formula & space group & expt. & method & mean atomic volume [Å3/atom] \\
\hline
LuRu3B2 & P6/mmm & volume 12.88 Å³/atom (diffraction) & DFT-PBEsol & 12.7 \\
CeCl₂F₂ & I4/mmm, tetragonal & - & r2SCAN+rVV10 & 27.4 \\
Bi₃Mg₄Na₄Sb & Pmc2₁, orthorhombic & - & DFT-r2SCAN & 27.5 \\
AsTeI & P3m1, trigonal & - & r2SCAN+rVV10 & 32.0 \\
Al₂Pd₂Ba & P4/nmm, tetragonal & - & DFT-PBEsol & 20.8 \\
NiRb₂H₄ & I4/mmm, tetragonal & - & DFT-r2SCAN & 19.8 \\
NaSi₂N₃ & Cmc2₁, orthorhombic & volume 10.59 Å³/atom (293 K, diffraction) & DFT-HSE06 & 10.5 \\
BePd₂ & I4/mmm, tetragonal & - & DFT-r2SCAN & 12.4 \\
AgNi₃N & Pm3̄m, cubic & - & DFT-r2SCAN & 10.9 \\
Sm3AuSnS7 & P63 & - & DFT-r2SCAN & 22.5 \\
In₂TeSe₂ & I4₁md, tetragonal & - & r2SCAN+rVV10 & 33.9 \\
SnAlF₅ & Imma, orthorhombic & - & r2SCAN+rVV10 & 15.8 \\